Simulation summary

[PET-OMat-S (machine-learned potential)] ScRuGe (P-62m), -2.4% biaxial strain in the (0001) plane: mean atomic volume = 16 A^3/atom
[GGA-PBEsol] ordered AlP0.875As0.125 (Cm): mean atomic volume = 21 A^3/atom
[rSCAN] rock-salt ZrN (Fm-3m): mean atomic volume = 12 A^3/atom [observed: volume 11.99 Å³/atom (diffraction)]
[DFT-LDA] CrN (P-6m2): mean atomic volume = 8 A^3/atom [observed: CrN (Fm-3m): volume 8.92 Å³/atom (diffraction)]
[GGA-PBEsol] HMoTi (Cm): mean atomic volume = 11 A^3/atom
[MACE-MPA-0 (machine-learned potential)] YTi2Ga2Sb (P4mm), at 2 GPa: mean atomic volume = 21 A^3/atom
[GGA-PBEsol] AuGaLi2 (F-43m): mean atomic volume = 15 A^3/atom [observed: volume 14.81 Å³/atom (diffraction)]
[GGA-PBE] MnNNb (I-4m2): mean atomic volume = 12 A^3/atom